Simulation summary

crystal & space group & case & method & remark & phonon contribution to the basal-plane electrical resistivity at 300 K [μΩ·cm] & c-axis resistivity due to electron-phonon scattering at 300 K [μΩ·cm] & λep & conduction-electron mean free path at 300 K [nm] & expt. \\
\hline
Cu1 Mo1 Nb2 & P4/mmm, No. 123 & - & DFT (PBEsol) & - & 23.57 & 21.96 & 0.565 & 4.432 & - \\
C2 Ga1 Hf4 In1 & P-6m2, No. 187 & - & r2SCAN meta-GGA & - & 11.23 & 83.02 & 0.220 & 12.36 & - \\
Pt3 Sr1 Zn2 & P6/mmm, No. 191 & - & r2SCAN meta-GGA & - & 21.53 & 4.861 & 0.282 & 13.82 & - \\
delafossite PdCoO2 & - & pressure: 5 GPa & r2SCAN meta-GGA & - & 2.806 & 982.5 & 0.056 & 55.92 & PdCoO2 (R-3m) at ambient pressure: resistivity = 1070 μΩ cm (single crystal, along c, 300 K); PdCoO2 (R-3m) at ambient pressure: resistivity = 3.05 μΩ cm (in the basal plane, 295 K, ion-beam-patterned bars) \\
SrCu2Al3 & P6/mmm & on the lattice of SrAg2Al3 & DFT (PBEsol) & - & 16.74 & 12.45 & 0.366 & 10.46 & - \\
HfMoSi & P-62m & on the lattice of TaMoSi & r2SCAN meta-GGA & - & 130.4 & 42.17 & 0.716 & 2.070 & - \\
TiMoIr3Co3 & P-4m2 & - & r2SCAN meta-GGA & - & 13.13 & 20.13 & 0.237 & 9.696 & - \\
Cd1 Pt3 & P4/mmm, No. 123 & keeping the Pt3Au lattice & r2SCAN meta-GGA & - & 10.45 & 28.66 & 0.488 & 8.010 & - \\
Al1 C2 Ti1 & P4/mmm, No. 123 & - & r2SCAN meta-GGA & - & 19.87 & 18.09 & 0.663 & 4.488 & - \\
Ag2 As2 La1 & P-3m1, No. 164 & keeping the Mg2LaAs2 lattice & DFT (PBEsol) & - & 28.04 & 30.11 & 0.388 & 6.243 & - \\
Ir2 Pd1 Si2 & P4/mbm, No. 127 & keeping the Co2PdSi2 lattice & r2SCAN meta-GGA & - & 11.15 & 7.663 & 0.262 & 13.86 & - \\
As1 Nb3 P2 & P-6m2, No. 187 & - & DFT (PBEsol) & doubtful & 31.77 & 14.51 & 0.089 & 20.97 & - \\